{"compound": "tetragonal intermetallic Zn2InAl2", "space_group": "I4/mmm", "method": "PBEsol", "bulk modulus B [GPa]": 67}
{"compound": "rock-salt TiN", "space_group": "Fm-3m", "system": "-2.4% equibiaxial strain in (111)", "expt.": "unstrained TiN (rock-salt (B1), Fm-3m): band gap = 0 eV (a metal, no gap)", "method": "HISS", "calculated energy band gap [eV]": 0.00}
{"compound": "rhombohedral ordered In0.4Ga0.6Sb", "space_group": "R3m", "method": "PET-OMAD-S (machine-learned potential)", "ΔHf [eV atom⁻¹]": -0.09}
{"compound": "Al3NP2", "space_group": "P-4m2", "method": "r2SCAN", "remark": "doubtful", "hole conductivity effective mass (directional harmonic mean) [mₑ]": 0.417}
{"compound": "monoclinic tungsten fluoride WF3", "space_group": "C2/m", "method": "r²SCAN+rVV10", "minimum optical phonon frequency ω_min at the Γ point (imaginary modes negative) [cm^-1]": 186.3}
{"compound": "monoclinic strontium palladium platinum hydride Sr2PdPtH8", "space_group": "C2/m", "method": "HSE06", "minimum optical phonon frequency ω_min at the Γ point (imaginary modes negative) [cm^-1]": 60.50}
{"compound": "hexagonal intermetallic Mo3Ru2Ni", "space_group": "P-6m2", "method": "vdW-DF-cx", "remark": "doubtful: it includes the strain energy of another functional's geometry", "ΔHf [eV atom⁻¹]": 0.08}
{"compound": "tetragonal intermetallic FeRh2In", "space_group": "P4/mmm", "system": "uniaxial [100] strain of -4.5%", "method": "r2SCAN", "calculated energy band gap [eV]": 0.00}
{"compound": "CaF2-type PtGa2", "system": "uniaxial [001] strain of -1%", "expt.": "unstrained PtGa2 (Fm-3m): volume = 17.21 Å³/atom (diffraction)", "method": "r2SCAN", "mean atomic volume [Å^3/atom]": 17.4}
{"compound": "tetragonal intermetallic Nb3ZnPt4", "space_group": "I4/mmm", "method": "HSE06", "calculated energy band gap [eV]": 0.00}
{"compound": "trigonal ordered ZnS0.25Se0.25Te0.5", "space_group": "P3m1", "method": "MACE-MPA-0 (machine-learned potential)", "ΔHf [eV atom⁻¹]": -0.58}
{"compound": "Rh", "space_group": "P63/mmc", "system": "+1% biaxial strain in the (0001) plane", "expt.": "unstrained Rh (Fm-3m): volume = 13.75 Å³/atom (diffraction)", "method": "r2SCAN", "mean atomic volume [Å^3/atom]": 13.9}
{"compound": "rhombohedral zirconium palladium nitride Zr2PdN", "space_group": "R3m", "method": "HSE06", "ΔHf [eV atom⁻¹]": -1.19}
{"compound": "Rb2PdS2", "space_group": "Immm", "method": "PBEsol", "minimum optical phonon frequency ω_min at the Γ point (imaginary modes negative) [cm^-1]": 58.21, "relative permittivity εr (electronic contribution, averaged over directions)": 5.723, "directionally averaged long-wavelength refractive index": 2.392}
{"compound": "Sc2ZrZnN", "space_group": "P4/mmm", "method": "N12", "ΔHf [eV atom⁻¹]": -0.87}
{"compound": "tetragonal BaZnAsF", "space_group": "P4/nmm", "expt.": "Debye temperature = 292 K (polycrystal, calorimetric, T^3 term of the low-temperature specific heat)", "method": "PET-OMAD-S (machine-learned potential)", "C44 [GPa]": 33.42, "Poisson's ratio (Voigt–Reuss–Hill average)": 0.266, "longitudinal wave velocity of the polycrystalline aggregate [km/s]": 3.893, "transverse wave speed cT in a polycrystalline solid [km/s]": 2.199, "θD from the mean sound velocity [K]": 264.6}
{"compound": "Zn2SnGeAs4", "space_group": "I-4", "method": "PET-OMat-S (machine-learned potential)", "G_VRH [GPa]": 32.65, "isotropic Young's modulus in the Voigt–Reuss–Hill (VRH) scheme [GPa]": 81.63, "C11 [GPa]": 82.44, "C12 [GPa]": 40.07, "C13 [GPa]": 40.00, "C33 [GPa]": 84.94}
{"compound": "Y2ScAlO6", "space_group": "R-3", "method": "r2SCAN", "mass per unit volume [g/cc]": 5.075, "mean nearest-neighbour (NN) spacing [Å]": 1.986, "unit-cell parameter a [Å]": 5.476, "c [Å]": 13.07, "average distance from the Y site to its 3 nearest neighbors [Å]": 2.227}
{"compound": "B1 ZnO", "system": "uniaxial [001] strain of -1%", "method": "PBEsol", "E_strain [meV atom⁻¹]": 0.486, "axial stress under uniaxial loading (tensile positive) [GPa]": -1.507}
{"compound": "MgSc2O4", "space_group": "Cmce", "method": "SevenNet-0 (machine-learned potential)", "remark": "without LO-TO splitting", "maximum zone-center phonon frequency (no LO-TO splitting) [cm^-1]": 668}
{"compound": "tetragonal intermetallic Sc3MoRu4", "space_group": "P4/mmm", "method": "HSE12", "mean atomic volume [Å^3/atom]": 15.7}
{"compound": "cubic lithium zirconium ruthenium phosphide LiZrRuP", "space_group": "F-43m", "method": "r2SCAN", "mean phonon thermal conductivity κph at a temperature of 300 K [W/m-K]": 7.877, "directionally averaged lattice thermal conductivity at room temperature without isotope scattering [W/m-K]": 8.072}
{"compound": "tetragonal ordered MgS0.8Te0.2", "space_group": "I-4m2", "system": "+2.25% biaxial (001) strain at constant perpendicular cell length", "method": "HSE06", "calculated direct gap Eg,dir [eV]": 2.777, "E_strain [meV atom⁻¹]": 8.708, "mean in-plane stress σ∥ (positive = tensile) [GPa]": 2.415}
{"compound": "tetragonal intermetallic Ta2Hf5", "space_group": "I4/mmm", "method": "PET-OMAD-S (machine-learned potential)", "remark": "without LO-TO splitting", "maximum zone-center phonon frequency (no LO-TO splitting) [cm^-1]": 152}
{"compound": "rhombohedral As2SSe2", "space_group": "R-3m", "system": "+3% equibiaxial strain in (0001)", "method": "LDA", "E_strain [meV atom⁻¹]": 14.80, "mean in-plane stress σ∥ (positive = tensile) [GPa]": 3.676}
{"compound": "Ga4PAsSb2", "space_group": "R3m", "system": "at 4.5 GPa", "method": "r2SCAN", "remark": "without LO-TO splitting", "maximum zone-center phonon frequency (no LO-TO splitting) [cm^-1]": 377}
{"compound": "orthorhombic YSeI", "space_group": "Pmmn", "system": "-1% equibiaxial strain in (001)", "method": "rVV10", "remark": "without LO-TO splitting", "maximum zone-center phonon frequency (no LO-TO splitting) [cm^-1]": 205}
{"compound": "tetragonal HfGeTe", "space_group": "P4/nmm", "method": "AM05", "ΔHf [eV atom⁻¹]": -0.72}
{"compound": "chalcopyrite BeSiN2", "space_group": "I-42d", "system": "at 7.5 GPa", "expt.": "BeSiN2 (Pna21) at ambient pressure: volume = 8.36 Å³/atom (diffraction)", "method": "PET-OMat-S (machine-learned potential)", "mean atomic volume [Å^3/atom]": 8.2}
{"compound": "hexagonal intermetallic SrAg5", "space_group": "P6/mmm", "system": "+3% equibiaxial strain in (11-20)", "expt.": "unstrained SrAg5 (P6/mmm): volume = 21.29 Å³/atom (diffraction)", "method": "r2SCAN", "mean atomic volume [Å^3/atom]": 22.3}
{"compound": "hexagonal intermetallic MgCu6In", "space_group": "P-6m2", "method": "r2SCAN", "density of states within about 0.2 eV of the Fermi energy [states/eV per atom]": 0.308}
{"compound": "rhombohedral sodium indium yttrium iodide Na2InYI6", "space_group": "R3", "method": "HSE06", "mean atomic volume [Å^3/atom]": 42.2}